Compound; Space group; Case; Method; Remark; Result; experiment
CsAuSe; Cmcm; uniaxially strained by +3.6% along [100]; GW (G0W0 from PBE); -; calculated band gap 3.08 eV; -
InGa5As5Sb; P3m1; +2.4% biaxial strain parallel to (0001); GFN1-xTB (tight binding); -; volume 25.9 Å³/atom; -
CO2; R32; -; PBEsol+D3(BJ); -; formation energy -0.94 eV/atom; -
hcp Au; P63/mmc; -; PBE+D3; doubtful; density of states within about 0.2 eV of the Fermi level 0.309 states/eV per atom; -
WCrRuB2; Pnnm; -; DFT-PBE; -; "lattice constant a 7.370 Å; lattice constant b 9.454 Å; lattice constant c 2.986 Å"; -
cubic Laves phase NbCr2; -; -2% biaxial strain parallel to (111); DFT-PBEsol; -; volume 13.3 Å³/atom; unstrained NbCr2 (Fd-3m): volume = 14.13 Å³/atom (diffraction)
CoPt3Si4; Pm; -; DFT-PBE; -; bulk modulus 179 GPa; -
GeSe; -; sheet, in-plane εxx = εyy = -1%; DFT-PBE; without LO-TO splitting; highest zone-center phonon 226 cm-1; -
Sc2BiRuO6; R3; -; MACE-MPA-0 (machine-learned potential); without LO-TO splitting; highest zone-center phonon 548 cm-1; -
Mo2Ti3N5; I4/mmm; -; MACE-MPA-0 (machine-learned potential); -; lowest optical phonon at the zone centre (negative if imaginary) -106.0 cm⁻¹; -
FeCoB2; Pmc2_1; -; DFT-PBEsol; -; "density of states within about 0.2 eV of the Fermi level 0.582 states/eV per atom; spin polarisation near the Fermi level -63.23 %; largest spin moment on one atom 1.009 μB"; -
sinoite (Si2N2O); -; -1% biaxial strain parallel to (010); DFT-PBEsol; -; "longest distance from Si to its first shell of neighbours 1.730 Å; strain normal to the (010) plane 0.440 %"; -
TaNb3P4; C2; +1% uniaxial strain along [100]; PET-OMAD-S (machine-learned potential); -; "energy relative to the unstrained cell 1.599 meV/atom; uniaxial stress, positive in tension 3.302 GPa"; -
HfVSiGe; Pmm2; -; DFT-PBEsol; -; density of states within about 0.2 eV of the Fermi level 0.685 states/eV per atom; -
GaB3N3P; P-6m2; -; DFT-PBE; doubtful: it includes the strain energy of another functional's geometry; formation energy 1.45 eV/atom; -
rock-salt ScSb; -; -; DFT-PBEsol; -; volume 24.4 Å³/atom; volume = 24.87 Å³/atom (diffraction)
Cd6Hg2MgZnTe10; Pm; +1% biaxial strain in the (001) plane; PET-MAD-S 1.6 (machine-learned potential); -; "energy relative to the unstrained cell 1.423 meV/atom; mean in-plane stress, positive in tension 0.654 GPa"; -
LuNi2B2C; I4/mmm; +1% biaxial strain parallel to (110); DFT-PBE; -; "lattice constant a 3.485 Å; lattice constant c 10.64 Å; density 8.378 g/cm³; mean distance to the nearest neighbour 1.855 Å; shortest distance from C to its first shell of neighbours 1.498 Å; longest distance from C to its first shell of neighbours 1.498 Å"; unstrained LuNi2B2C (I4/mmm): a = 3.463 Å (298 K)
InAlNSb; Pm; -; optB88-vdW; -; density of states within about 0.2 eV of the Fermi level 0.288 states/eV per atom; -
FeC2N2S2; C2/m; -; DFT-HSE06; -; largest spin moment on one atom 3.590 μB; ordered moment = 4.95 μB (for Fe, 10 K, neutron powder diffraction)
cubic CaVO3; -; -; revPBE; doubtful; magnetic moment 0.06 μB/atom; -
Cu2PbPAs; P4mm; -; PET-OMat-S (machine-learned potential); -; "elastic constant C11 70.03 GPa; elastic constant C12 33.46 GPa; elastic constant C13 46.42 GPa; elastic constant C33 90.59 GPa; elastic constant C44 -6.37 GPa"; -
HfNbO4; P-4m2; uniaxial strain ∥ [110]: -3.6%, transverse dimensions constant; DFT-PBE; doubtful; energy relative to the unstrained cell 20.70 meV/atom; -
KNO3 phase IV; Pnma; +3% biaxial strain in the (001) plane; HSE06@PBE; -; calculated smallest direct gap 5.081 eV; -